First-principles data

Within PBEsol, Ag₂GaBO₄ (I4̄, #82) is found to have a c33 of 165.9 GPa, a c44 of 18.45 GPa, a Voigt-Reuss-Hill Poisson ratio ν_VRH of 0.424, an aggregate compressional wave velocity V_P of 5.253 km s⁻¹, an aggregate shear-wave velocity V_S of 1.905 km s⁻¹ and a Debye temperature from elastic constants of 288.5 K.
Within PBE0-1/3, ordered ZnS₀.₅Te₀.₅ (R3m, #160) is found to have a calculated direct band gap of 2.468 eV.
BaSb2O6 (P4/mmm) (-2% biaxial strain in the (001) plane) was studied in HSE06, where its lowest zone-center optical phonon frequency (negative if imaginary) equals 125.6 1/cm.
W (Im-3m) (-0.5% uniaxial strain along [111]) was studied in PBEsol, where its DOS within ~0.2 eV of E_F equals 0.461 states/eV per atom, its average v_F equals 8.221 10⁵ m/s, its intraband plasma frequency ω_p (isotropic average) equals 7.842 eV, its ω_p (basal plane) equals 7.829 eV, its free-carrier plasma energy in the c direction equals 7.869 eV and its ⟨ρλ⟩ (orientational average) equals 7.845 10⁻¹⁶ Ω m². Measurements on W (Im-3m) find a product of resistivity and mean free path of 10.1 10⁻¹⁶ Ω m² (film, by Fuchs' model, Fuchs-Sondheimer fit of resistivity against thickness). Measurements on unstrained W (Im-3m) find a plasma energy of 6.41 eV (Drude fit by eye to infrared optical constants) and a plasma energy of 6.4 eV.
BaSrIn2 (P4/mmm) was studied in PBEsol+D3(BJ), where its DOS within ~0.2 eV of E_F equals 0.568 states/eV per atom and its average v_F equals 5.736 10⁵ m/s.
ordered Ga₀.₅In₀.₅As₀.₅Sb₀.₅ (P3m1, #156) (-0.75% (112̄0) biaxial strain) was studied in PBEsol, where its calculated E_g equals 0.0 eV.
Within LDA, BeAg2I4 (I-42m) is found to have a relative permittivity ε_r (electronic contribution, averaged over directions) of 4.665, an isotropically averaged refractive index n(λ → ∞) of 2.160 and an optical birefringence (extraordinary minus ordinary) of 0.005.
ZrWFe₂ (P4/mmm, #123) was studied in rSCAN (remark: doubtful: it includes the strain energy of another functional's geometry), where its ΔH_f equals 0.1 eV per atom.